r²SCAN+rVV10 run on Mn2CoAl (F-43m), +1.5% shear strain between [110] and [001] (remark: doubtful: the run may have ended in a false, metastable or unconverged electronic or spin state) finished: magnetization M = 2.0 μB per atom [measured: unstrained Mn2CoAl (F-43m): saturation moment per atom = 0.4875 μB (polycrystal, 5 K, SQUID)]
r²SCAN run on LuAlO3 (R32), on the lattice of GaAlO3 finished: computed energy gap = 5.5 eV
LDA run on cubic Ba2 O6 Se1 Sr1 (#225) finished: formation energy = -2.5 eV atom⁻¹
LDA run on SrCaTe6 (P-4) finished: formation energy = -0.8 eV atom⁻¹
TASK run on cubic Li1 Na1 Se1 (#216) finished: average electron effective mass = 0.33 m0
HSE06 run on tetragonal Al1 Pd3 (#127) finished: computed energy gap = 0.0 eV
r²SCAN+D3(BJ) run on AsAt3 (R-3), at 3 GPa finished: lowest optical phonon frequency at Γ (imaginary shown as negative) = 39.01 cm^-1
r²SCAN run on trigonal C4 Mo1 Ta2 W1 (#156) finished: crystallographic density D_x = 13.00 g/cm3, average nearest-neighbor distance ⟨d_NN⟩ = 2.215 Å, unit cell dimension a = 2.993 Å, lattice parameter c = 11.36 Å, mean bond length between the C site and its 6 nearest neighbours = 2.237 Å
TM run on In3PTe2 (I4/mmm) finished: N(E) within ~0.2 eV of E_F = 0.275 states/eV per atom
r²SCAN+SOC run on tetragonal Mo5 W1 (#123), on the lattice of Ta5W finished: N(E) within ~0.2 eV of E_F = 0.546 states/eV per atom
AM05 run on tetragonal Cu3 Ni1 (#139) finished: cell volume per atom = 11 Å³ per atom
SevenNet-l3i5 (machine-learned potential) run on rhombohedral Hf2 Rh1 V3 (#166) finished: formation energy = -0.3 eV atom⁻¹
r²SCAN run on hexagonal C2 N3 Ta2 Ti3 (#187) finished: formation energy = -1.0 eV atom⁻¹
HSE06 run on tetragonal Nb1 Pd1 (#129) finished: computed energy gap = 0.0 eV
r²SCAN run on YInCO (R-3m) (remark: without LO-TO splitting) finished: highest phonon wavenumber at q = 0 (without LO–TO splitting) = 589 cm^-1
PBEsol run on rhombohedral Al2 As3 In3 Sb2 (#160), +1% uniaxial strain along [1-100] (remark: without LO-TO splitting) finished: highest phonon wavenumber at q = 0 (without LO–TO splitting) = 352 cm^-1
r²SCAN run on tetragonal Mg2 N2 Zn1 (#139) finished: unit cell dimension a = 3.128 Å, lattice parameter c = 12.13 Å, crystallographic density D_x = 3.973 g/cm3, average nearest-neighbor distance ⟨d_NN⟩ = 1.956 Å
PET-OMAD-S (machine-learned potential) run on tetragonal Cu1 Ir1 Zn4 (#123) finished: lowest optical phonon frequency at Γ (imaginary shown as negative) = 57.47 cm^-1
AM05 run on trigonal ordered In0.5Ga0.5P (#156) finished: cell volume per atom = 23 Å³ per atom
PBEsol run on monoclinic Br3 Cs1 Pd1 (#12), +1.5% biaxial strain in the (100) plane finished: cell volume per atom = 36 Å³ per atom
EAM (force field) run on rhombohedral Ti3 W4 (#160) finished: lowest optical phonon frequency at Γ (imaginary shown as negative) = 116.0 cm^-1
PET-OMAD-S+D3(BJ) (machine-learned potential) run on tetragonal ordered Ga0.2Al0.8P (#82) finished: arithmetic mean of the Voigt and Reuss shear moduli = 43.04 GPa, aggregate Young's modulus Y (VRH) = 110.8 GPa, elastic constant C11 = 135.1 GPa, elastic constant C12 = 57.82 GPa, elastic constant C13 = 67.97 GPa, elastic constant C33 = 125.0 GPa
r²SCAN run on orthorhombic Mo1 Pt2 Ta4 W1 (#38) finished: N(E) within ~0.2 eV of E_F = 0.661 states/eV per atom
r²SCAN run on tetragonal Ag1 Cu1 Ti4 (#123), on the lattice of Ti4AuAg finished: lowest optical phonon frequency at Γ (imaginary shown as negative) = 84.48 cm^-1
HSE06 run on tetragonal Co1 Fe2 Ge1 (#123), +1% biaxial strain in the (100) plane finished: computed energy gap = 0.0 eV
HSE06 run on tetragonal ordered ScIn0.5Al0.5 (#123) finished: computed energy gap = 0.0 eV
r²SCAN run on tetragonal Ba2 H2 Se1 (#139), +1% biaxial strain in the (100) plane finished: total energy per atom referenced to zero strain = 1.265 meV atom⁻¹, average of the two in-plane principal stresses (tension taken as positive) = 0.824 GPa
optB86b-vdW run on L12 Pt3Pd finished: cell volume per atom = 15 Å³ per atom
rVV10 run on monoclinic Mo1 Pt2 Se4 Te2 (#12) finished: N(E) within ~0.2 eV of E_F = 0.372 states/eV per atom, spin polarization P close to the Fermi level = 44.97 %, arithmetic mean of the Voigt and Reuss shear moduli = 20.42 GPa, aggregate Young's modulus Y (VRH) = 53.67 GPa, largest local magnetic moment (spin contribution) = 1.812 μB, Poisson's ratio (Voigt–Reuss–Hill average) = 0.314
vdW-DF-C09 run on rhombohedral Cs1 S2 Sb1 (#166) finished: cell volume per atom = 29 Å³ per atom [measured: Cs1 S2 Sb1 (P21/c): volume = 32.64 Å³/atom (diffraction)]
r²SCAN run on pyrochlore Lu2V2O7 (#227), at 9 GPa finished: unit cell dimension a = 9.775 Å, crystallographic density D_x = 8.018 g/cm3, average nearest-neighbor distance ⟨d_NN⟩ = 1.965 Å, minimum distance from Lu to its nearest neighbors = 2.116 Å, longest center-to-vertex distance in the Lu coordination polyhedron = 2.116 Å, ΔV/V = -3.701 % [measured: Lu2V2O7 (cubic, Fd-3m) at ambient pressure: a = 9.923 Å]
PET-OMat-S (machine-learned potential) run on orthorhombic Cu1 Ni2 Ta4 (#65) (remark: without LO-TO splitting) finished: highest phonon wavenumber at q = 0 (without LO–TO splitting) = 325 cm^-1